At the PET-MAD-S 1.6 (machine-learned potential) level, Si4GeSn3 in R3m (-0.8% biaxial strain in the (0001) plane) shows a volume of 25.3 Å3/atom.
Measurements on CuCl (P63mc) find a volume of 21.25 Å³/atom (diffraction). According to MACE-MPA-0 (machine-learned potential), wurtzite copper(I) chloride in P63mc has a volume of 20.1 Å3/atom.
At the PBEsol level, Sc6CdB2Sb in P4/mmm shows a volume of 19.6 Å3/atom.
At the PBE+D3(BJ) level, In2AlTe2S2 in P3m1 (at 1.5 GPa) shows a volume of 26.5 Å3/atom.
According to LDA, Ba2TiSnO6 in Fm-3m has a volume of 12.9 Å3/atom.
According to EAM (force field), WMoCo6 in P-6m2 (at 5 GPa) has a volume of 11.8 Å3/atom.
According to PBE, Al3SbAs2 in P3m1 has a volume of 25.7 Å3/atom.
According to MACE-MPA-0+D3(BJ) (machine-learned potential), AlGaN2 in P3m1 has a volume of 11.0 Å3/atom.
According to PET-OMat-S (machine-learned potential), Ga7AlN8 in P3m1 has a volume of 11.6 Å3/atom.
In experiments on unstrained Cu5Zn8 (I-43m), the volume is 13.46 Å³/atom (diffraction). According to PBE, Cu5Zn8 in I-43m (-1% biaxial strain in the (001) plane) has a volume of 13.3 Å3/atom.
According to PBEsol, ZrSi5C5Sn in P3m1 has a volume of 13.0 Å3/atom.
At the PBE level, Pb2HfTiO6 in P4mm (at 10 GPa) shows a volume of 12.8 Å3/atom.